First-principles data

When Nd2CrO4 (space group I4/mmm) is calculated with r2SCAN (remark: 4f moments left out), the maximum local magnetic moment is 2.85 Bohr magnetons, the magnetic polarization J is 0.00 T and the E(lowest non-FM order) − E(FM) is -125 meV per magnetic atom.

When cubic perovskite KMnCl3 is calculated with r²SCAN+U, the ΔE_f is -1.9 eV per atom. Measurements on KMnCl3 (phase not stated) find a formation enthalpy of -223.4 kcal/mol (298 K, solution calorimetry).

We ran HSE06 on BaSrAl2O5 (space group P4/mmm) and found that its calculated minimum direct energy gap is 3.67 eV.

We ran r2SCAN on Heusler Ni2MnSb (space group Fm-3m) and found that its maximum local magnetic moment is 3.86 Bohr magnetons, its magnetic polarization J is 0.92 T and its magnitude of the spin polarisation P at the Fermi energy is 20 %. Measurements on it find a saturation moment per atom of 0.925 μB (low-temperature magnetization).

When BaAc2O4 (space group I-42d) is calculated with PBE, the V/N is 18 A^3/atom.

When Cr3MoO6 (space group R-3) is calculated with r²SCAN+U, the calculated band-gap energy is 2.7 eV.

When FeCrO3 (space group R-3) is calculated with r²SCAN+U, the magnetic moment is 0.4 μB per atom.

We ran r2SCAN on La2Mn2O3Se2 (space group I4/mmm) and found that its V/N is 18 A^3/atom.

We ran r2SCAN on Mn6NiGaSn (space group P3m1) and found that its V/N is 15 A^3/atom.

When Mn2Ni3Ge (space group P4/nmm) is calculated with r2SCAN, the magnetic moment is 1.6 μB per atom.

We ran r2SCAN on TiFe2Be (space group Fm-3m) (remark: the magnetic order is undecided) and found that its maximum local magnetic moment is 1.54 Bohr magnetons, its magnetic polarization J is 0.52 T and its magnitude of the spin polarisation P at the Fermi energy is 81 %.

We ran r2SCAN on MnSiN2 (space group Pna2_1) and found that its V/N is 11 A^3/atom. Measurements on it find a volume of 10.83 Å³/atom (diffraction).

When Mo3Mn4P4 (space group Amm2) is calculated with r2SCAN, the magnetic moment is 0.0 μB per atom.

We ran PBEsol on B1 LiCl (partner: Li(001)) and found that its work of adhesion to Li(001) (PBEsol) is 0.29 J m-2.

When SrZn(CO3)2 (space group I-42d) is calculated with r2SCAN, the magnetic moment is 0.0 μB per atom.

We ran r2SCAN on B2 NiAl (space group Pm-3m) and found that its magnetic moment is 0.0 μB per atom.

When BaAl(BO3)F2 (space group P-62c) is calculated with r2SCAN, the V/N is 12 A^3/atom. Experimentally, BaAl(BO3)F2 (P63/m) has a volume of 12.12 Å³/atom (diffraction).

When MnCo5BeSi (space group P4/mmm) is calculated with r2SCAN, the magnetic moment is 1.2 μB per atom.

When Mg2NiCo2Se5 (space group P-4m2) is calculated with r2SCAN, the ΔE_f is -0.7 eV per atom.

When Mn4Co3Ni2Al6 (space group I4/mmm) is calculated with r2SCAN, the magnetic moment is 0.0 μB per atom.

When MnNi5Sb2 (space group P4/nmm) is calculated with PBE, the V/N is 14 A^3/atom.

We ran PBEsol+DMFT at 600 K, paramagnetic on Be2CoS3 (space group I-4m2) (double counting: following, kelvin: 600) and found that its DMFT-calculated electronic gap of the paramagnet is 2.5 eV, its largest screened local moment along one axis from paramagnetic DMFT is 2.7 Bohr magnetons and its maximum DMFT instantaneous local moment √⟨m_z²⟩ is 2.80 Bohr magnetons.

We ran r2SCAN on Cs2Mn3Te4 (space group Ibam) and found that its magnetic moment is 0.0 μB per atom.

We ran r2SCAN on Cs3MoO3F3 (space group R3) and found that its magnetic moment is 0.0 μB per atom.